HISS gives tetragonal ordered Sn0.3Si0.7 in I-4m2, no. 119 (under 1 GPa) a V/N of 23 Å3/atom. GFN1-xTB (tight binding) predicts that trigonal SiGe4C in P3m1, no. 156 has a V/N of 20 Å3/atom. r2SCAN gives monoclinic Al2SSe2 in Cc, no. 9 ((010)-plane biaxial strain: +1%) a V/N of 25 Å3/atom. PBEsol gives Ta3Mn2 in R-3m a V/N of 15 Å3/atom. WC gives monoclinic RbK2TlCl4 in P2/m, no. 10 a V/N of 32 Å3/atom. LDA predicts that rhombohedral K3Ag3P2 in R-3m, no. 166 has a V/N of 24 Å3/atom. PBEsol gives hexagonal CeCuGe in P63/mmc, no. 194 ((0001)-plane biaxial strain: +0.8%) a V/N of 20 Å3/atom. Experiment gives unstrained CeCuGe (P63/mmc) a volume of 21.15 Å³/atom (diffraction). LDA gives trigonal ordered In0.5Ga0.5P in P3m1, no. 156 a V/N of 22 Å3/atom.